First-principles data

| compound | space group | case | experimental value | theory | remark | result |
|---|---|---|---|---|---|---|
| ZrTe2 | P-3m1 | - | - | PBE+D3(BJ) | - | density of states within about 0.2 eV of the Fermi energy 0.339 states/eV per atom; mean Fermi speed 5.353 10⁵ m/s |
| tetragonal KNa₃Cu₄Mo₄N₈ | I4̄m2 | - | - | DFT-PBE | - | density of states within about 0.4 eV of the Fermi energy 0.554 states/eV per atom |
| B2 FeRh | - | (110) surface, 4.3-Å-thick slab | - | optB88-vdW | doubtful: it includes the strain energy of another functional's geometry | surface formation energy 2.2 J/m2 |
| tetragonal TaSiAs | P4/nmm | - | - | DFT-PBEsol | - | density of states within about 0.2 eV of the Fermi energy 0.236 states/eV per atom |
| GaP | - | (110) surface, 11.5-Å-thick slab | bulk GaP (sphalerite, F-43m): smallest direct gap = 2.9 eV | PBE+D3 | - | theoretical min. direct gap 1.796 eV |
| orthorhombic Ti₉Se₂ | Pbam | - | a = 6.917, b = 15.505 Å (on the paper's own axes) | DFT-PBEsol | - | lattice constant a 6.718 Å; length of lattice vector b 15.33 Å; lattice constant c 3.422 Å; density 5.550 g cm⁻³; mean nearest-neighbor separation 2.620 Å; closest atom–atom distance 2.583 Å |
| Ge | - | (001) surface, H-terminated 8.6 Å slab | - | DFT-PBE | - | VBM depth below vacuum 4.9 eV |
| tetragonal Sr₂HfSnO₆ | I4/m | - | - | revPBE | doubtful: it includes the strain energy of another functional's geometry | formation energy per atom -2.7 eV/atom |